Computed values

compound & symmetry & case & method & remark & result & observed \\
\hline
wolframite-type NbScO4 & - & - & r2SCAN & - & density 4.80 g/cm³; energy above competing phases -54 meV/atom; cohesive energy 7.00 eV/atom & - \\
CoMo5Ta6 & Immm, no. 71 & (101) slab & r2SCAN & - & work function 4.13 eV & - \\
Ga4Cu4Ti3 & Immm, no. 71 & spin-orbit: if heavy & phonons alone in r2SCAN, at 300 K & - & phonon-limited resistivity at 300 K in r2SCAN, with any correction for spin-orbit coupling 37.31 μΩ cm; mean free path of electrons at 300 K in r2SCAN, with any correction for spin-orbit coupling 6.8 nm & - \\
CsBi5S8 & C2/m & - & r2SCAN+rVV10 & - & net magnetic moment 0.00 μB/atom & - \\
Ga2BaO4 & P63, no. 173 & (11-20) slab & r2SCAN & - & surface energy 1.16 J/m2 & - \\
Ni2ErSi2 & I4/mmm, no. 139 & - & r2SCAN & 4f moments left out & net magnetic moment 0.00 μB/atom & - \\
GaInAg2O4 & C2/m, no. 12 & - & r2SCANh & - & net magnetic moment 0.00 μB/atom & - \\
Ti4SiC2 & P63/mmc, no. 194 & - & r2SCAN & - & volume 13.0 Å³/atom & - \\
Zr3Ni3Sb4 & I-43d & - & Boltzmann equation in the hybrid HSE06 & - & share of the lattice thermal conductivity that is tunnelling between modes at 300 K by the Boltzmann equation in HSE06 6.58 %; ratio of the best direction's lattice thermal conductivity to the worst's at 300 K by the Boltzmann equation in HSE06 1.00; lattice thermal conductivity in its worst direction at 300 K by the Boltzmann equation in HSE06 4.46 W/(m K); mean width of the phonons, as a share of their frequency, at 300 K by the Boltzmann equation in HSE06 0.64 %; mean lattice thermal conductivity at 300 K by the Boltzmann equation in HSE06 4.46 W/(m K); mean lattice thermal conductivity in HSE06 at 300 K in grains of 20 nm 2.03 W/(m K) & thermal conductivity 4.588 W/(m K) (300 K) \\
SnBeAg2Se4 & I-4, no. 82 & - & r2SCAN+rVV10 & - & strongest infrared line 468 cm⁻¹; strength of the strongest infrared line 897 km/mol per formula unit; strength per volume of all the infrared lines 9.87 km/mol per Å³; share of the strongest infrared line in the strength of all 47 %; highest vibration at Γ, without the longitudinal shift 468 cm⁻¹ & - \\
LaGeSb & Cmcm & - & rev-vdW-DF2 & - & density 6.85 g/cm³; energy above competing phases 12 meV/atom; states at Fermi level 0.34 per eV per atom & - \\
IrNa4O5 & I4, no. 79 & - & r2SCAN & - & net magnetic moment 0.00 μB/atom & - \\
zinc-blende CdS & F-43m & - & strained cells' levels (r2SCAN, without spin-orbit coupling) & - & electrons' deformation potential 4.0 eV & - \\
SnNi2Y2 & Immm, no. 71 & - & PBEsol & - & shear modulus 35 GPa; Young's modulus 93 GPa & - \\
NbCsTe3 & P63mc, no. 186 & - & r2SCAN+rVV10 & - & formation energy -0.77 eV/atom & - \\
Ta & Im-3m & no spin & r2SCAN & - & volume 18.1 Å³/atom & Ta (Im-3m): volume 18.06 Å³/atom (diffraction) \\